Calculated properties

Compound, Space group, Case, measured, Theory, Remark, Result
Na6CdSn2, C2/m, -, -, PBEsol+D3, -, density of states within about 0.2 eV of the Fermi level 0.146 states/eV per atom
Ir5Ag, P4/mmm, -, -, PBEsol, -, bulk modulus 303 GPa
Ta3Pb3C4Ge2, Pmm2, -, -, PET-OMAD-S (machine-learned potential), without LO-TO splitting, highest zone-center phonon frequency 646 cm⁻¹
CrIr4, I4/m, on the lattice of CrCo4, -, PBEsol, -, mean distance to the nearest neighbour 2.410 Å; mean distance from the Ir site to its 12 nearest neighbours 2.442 Å
Rh (rhodium), R-3m, at 3 GPa, Rh (Fm-3m) at ambient pressure: volume = 13.75 Å³/atom (diffraction), PBEsol, -, volume 13 Å³ per atom
Hg2Be2SeTe3, P3m1, -, -, PET-OMat-S (machine-learned potential), without LO-TO splitting, highest zone-center phonon frequency 467 cm⁻¹
C18H14O2Se2, P-1, +1.5% biaxial strain in the (010) plane, -, r²SCAN+D3(BJ), doubtful, hole mass (harmonic mean over directions) 1.695 m_e
L10-ordered PdFe, -, -, "Fe0.5Pd0.5 (alloy, Fm-3m): saturation moment per atom = 1.586 μB", PBEsol, not the ground state, net magnetic moment 0.0 μB per atom